Cd₃HgZn₂Te₆ [Cm] was studied in DFT (r2SCAN), where its mean atomic volume equals 32.9 Å3/atom.
Pb₂Fe₂OS₂F₂ [I4/mmm] (-2% biaxial strain in the (001) plane) was studied in r2SCAN+rVV10, where its net spin moment equals 0.89 μB/atom.
Within PET-OMat-S (machine-learned potential), CoAuIn [Imma] is found to have a B0 of 94 GPa.
LaCdAsO [P4/nmm] was studied in rMGGAC, where its computed energy band gap equals 1.84 eV.
Within DFT (PBEsol), SrPt₂Hg₃ [P6/mmm] (+2.25% shear strain between [0001] and [11-20]) is found to have a min. optical phonon freq. at Γ (imag. as negative) of 20.17 cm⁻¹.
As measured, WIr (Pmma) has a volume of 14.78 Å³/atom (diffraction). WIr [Cmmm] was studied in PET-MAD-S 1.6 (machine-learned potential), where its mean atomic volume equals 15.1 Å3/atom.
Within DFT (PBEsol), Na₂AgCuSe₂ [P6̄m2] is found to have a mean atomic volume of 21.1 Å3/atom.
Within DFT (PBEsol), TaZr₂MoP₄ [Pmm2] is found to have an electronic density of states near the Fermi level (within about 0.2 eV) of 0.675 states/eV per atom, a G_VRH of 93.03 GPa, a VRH Young's modulus of 237.1 GPa, a νH of 0.274, a longitudinal sound velocity vl (polycrystalline) of 6.369 km/s and a S-wave velocity of the polycrystalline material of 3.553 km/s.
Mg₂CdI₆ [C2/m] was studied in rVV10, where its B0 equals 20 GPa.
Cu₄SO₃ [I4̄2m] was studied in hybrid DFT (HSE06), where its computed energy band gap equals 0.00 eV.
Rb₂Cu₂HfS₄ [C222] (+1.5% uniaxial strain along [001]) was studied in PET-MAD-S 1.6 (machine-learned potential), where its mean atomic volume equals 24.4 Å3/atom.
Within rVV10, AgAuCl₄ [C2/c] (-2% biaxial strain in the (001) plane) (remark: without LO-TO splitting) is found to have a highest Γ-point phonon frequency of 324 cm⁻¹.
Within PET-OMat-S (machine-learned potential), Ti₂Pd₂Au₂InAl [P4̄m2] is found to have a ΔHf of -0.54 eV/atom.
Within DFT (r2SCAN), Zr₂TiV₃O₂ [Imm2] is found to have a ΔHf of -1.26 eV/atom.
BaAuIn₃ [I4mm] was studied in hybrid DFT (HSE06) (remark: without LO-TO splitting), where its highest Γ-point phonon frequency equals 147 cm⁻¹.
Mn2InGe [P4/mmm] was studied in DFT (PBEsol), where its C12 equals 91.41 GPa, its C13 equals 86.00 GPa, its C33 equals 188.7 GPa, its C44 equals 58.72 GPa, its maximum site-projected spin moment equals 1.949 Bohr magnetons and its νH equals 0.291.
NaLiSrSiO₄ [I4̄] (-2% biaxial strain in the (001) plane) was studied in DFT (r2SCAN), where its lattice strain Δd/d0 of the (001) planes equals 2.794 %.
Within DD-r2SCANH, Ra₂LaSbO₆ [R3̄] (-0.75% uniaxial strain along [11-20]) is found to have a computed energy band gap of 6.82 eV.
Lu₂AlSn₃O₆ [C2/m] was studied in hybrid DFT (HSE06), where its computed energy band gap equals 0.00 eV.
Within DFT (PBEsol), CaMg₂Cu₃ [P4/mmm] (remark: without LO-TO splitting) is found to have a highest Γ-point phonon frequency of 278 cm⁻¹.
Within DFT (PBEsol), ZnPt₅ [C2/m] is found to have a B0 of 258 GPa.
Within MACE-MPA-0 (machine-learned potential), Sr3PtO4 [I4/mmm] (remark: without LO-TO splitting) is found to have a highest Γ-point phonon frequency of 583 cm⁻¹.
Rh3PtGa2 [P2/m] (+3% biaxial strain in the (001) plane, other dimensions held) was studied in HISS, where its computed energy band gap equals 0.00 eV.
Within DFT (PBEsol), NbRh₂Zn [Immm] is found to have a lattice parameter a of 4.332 angstrom, a lattice parameter b of 4.332 angstrom, a unit-cell parameter c of 6.144 angstrom, a density ρ of 10.49 g/cm^3, a ⟨dNN⟩ of 2.655 angstrom and an average nearest-neighbor distance around Nb (CN = 8) of 2.655 angstrom.